Calculations on rhombohedral Be10O7N2 (R3m) (temperature: 300, grain: 20) with r2SCAN meta-GGA yield a r2SCAN-BTE phonon thermal conductivity at 300 K, maximised over all directions of 140.99 W m-1 K-1, an isotope-pure κ_ph at T = 300 K, averaged over directions (BTE, r2SCAN) of 114.50 W m-1 K-1, a Γ_4ph/Γ_total of heat-carrying phonons at 300 K (r2SCAN, BTE) of 3.9 %, a r2SCAN BTE mean free path Λ_50 at 50% thermal conductivity accumulation at 300 K of 52.7 nm, a κ_ph,a (300 K, r2SCAN BTE) of 140.99 W m-1 K-1 and a κ_ph(300 K) parallel to b from the Peierls–Boltzmann equation at the r²SCAN level of 140.99 W m-1 K-1.

With r2SCAN meta-GGA, we obtain for monoclinic Hf2BiPrO7 (Cc) a V/N of 14 Å3/atom.

Calculations on the (0001) surface of rhombohedral Sr3V2O8 (strontium orthovanadate) (R-3m) with r2SCAN meta-GGA yield a surface formation energy of 0.8 J/m^2.

With r2SCAN meta-GGA, we obtain for the (001) surface of orthorhombic VSi2 (vanadium disilicide) (Ccce) a work function Φ of 4.2 eV. Experiment gives VSi2 (P6222) a work function of 3.2 eV (298 K).

Calculations on the (100) surface of Ti5VC4 (C2/m) with r2SCAN meta-GGA yield a work function Φ of 3.5 eV.

Calculations on PrCdZnFeO6 (P21) with r2SCAN meta-GGA yield a V/N of 11 Å3/atom.

Calculations on orthorhombic WMn2ZnN4 (Pmn2_1) with HSE06 hybrid DFT yield a V/N of 13 Å3/atom.

Calculations on monoclinic LaNF (C2/m) with r2SCAN meta-GGA yield a formation energy from the elements of -2.6 eV per atom.

Calculations on tetragonal RuP4 (ruthenium tetraphosphide) (P4_12_12) with HSE06 hybrid DFT yield a theoretical E_g (direct) of 1.64 eV. In the lab, RuP4 (r, CdP4 type, P21/c) shows a band gap of 0.38 eV (powder, 300 to 500 K, thermal gap, twice the resistivity activation energy, resistivity vs temperature).

Calculations on orthorhombic Sc3CuO5 (Pbam) with r2SCAN+U yield a formation energy from the elements of -3.3 eV per atom.

With HSE06 hybrid DFT, we obtain for orthorhombic BaSO4 (barium sulphate) (Pnma) a theoretical E_g (direct) of 8.31 eV.

Calculations on rhombohedral perovskite lanthanum gallium oxide with HSE06 hybrid DFT yield a theoretical E_g (direct) of 5.60 eV and a theoretical band gap with SOC of 5.47 eV. Measurements on LaGaO3 (Pnma) find a band gap of 4.4 eV. Measurements on LaGaO3 (orthorhombic perovskite, Pnma) find a band gap of 4.4 eV.

With r2SCAN meta-GGA, we obtain for tetragonal Al4CdP4S (I-4) a r2SCAN-calculated ε_inf of 7.27.

Calculations on AuCu3-type Pd3Mg with r2SCAN, from the Fermi surface yield a mean plasma frequency of 5.98 eV.

Calculations on the (100) surface of triclinic Mo3TaO8 (P1) with r2SCAN meta-GGA yield a surface formation energy of 1.4 J/m^2.

With r2SCAN meta-GGA, we obtain for the (010) surface of orthorhombic SnTm2S5 (Imm2) (remark: may be polar) a surface formation energy of 1.2 J/m^2.

Calculations on orthorhombic In3CdAsSe4 (C222_1) with r2SCAN+rVV10 yield a net spin moment of 0.0 μ_B/atom.

Calculations on chalcopyrite BeSiP2 with r2SCANh yield a V/N of 17 Å3/atom.

Calculations on the (100) surface of xenotime yttrium orthophosphate (I4_1/amd) with r2SCAN meta-GGA yield a surface formation energy of 0.8 J/m^2.

With Boltzmann equation in PET-MAD, on a structure that the potential relaxed and DFT didn't, we obtain for rhombohedral IrOs3LuP12 (R-3) (temperature: 300) a direction-averaged lattice thermal conductivity at 300 K from the phonon BTE with a machine-learning interatomic potential of 3.01 W m-1 K-1, a highest principal lattice thermal conductivity at 300 K from the Peierls–Boltzmann equation with a machine-learned force field of 3.29 W m-1 K-1, a κ_L along the lowest-κ direction at 300 K (MLIP, BTE) of 2.87 W m-1 K-1, a highest-to-lowest directional ratio of lattice thermal conductivity κ_l at 300 K obtained by solving the BTE with a machine learning potential (MLP) of 1.15, a MLIP-BTE average κ_lat at 300 K with no isotope scattering of 3.03 W m-1 K-1 and a mean frequency-normalised phonon linewidth at 300 K from MLIP-based Boltzmann transport of 2.69 %.

With r2SCAN meta-GGA, we obtain for monoclinic ScSe2 (C2/m) (temperature: 300) a r2SCAN-BTE phonon thermal conductivity at 300 K, maximised over all directions of 5.36 W m-1 K-1, an isotope-pure κ_ph at T = 300 K, averaged over directions (BTE, r2SCAN) of 4.91 W m-1 K-1, a Γ_4ph/Γ_total of heat-carrying phonons at 300 K (r2SCAN, BTE) of 3.8 %, a r2SCAN BTE mean free path Λ_50 at 50% thermal conductivity accumulation at 300 K of 29.1 nm, a κ_ph,a (300 K, r2SCAN BTE) of 4.81 W m-1 K-1 and a κ_ph(300 K) parallel to b from the Peierls–Boltzmann equation at the r²SCAN level of 4.34 W m-1 K-1.

Calculations on rhombohedral Al2GaLiGeAs4 (R3m) with r2SCAN meta-GGA yield a modulus of rigidity of 30 GPa and an elastic modulus of 77 GPa.

With r2SCAN+DMFT at 600 K with a fixed double counting, paramagnetic, with an assumed rate for phonons, we obtain for cubic Fe4MnNb3Sb4 (P-43m) (double counting: fixed, bands: r2scan, kelvin: 600) a DMFT resistivity at 600 K of 1791 micro-ohm cm.

Calculations on trigonal Al2ZnSe3 (P3m1) with HSE06+D3 yield a formation energy from the elements of -0.8 eV per atom.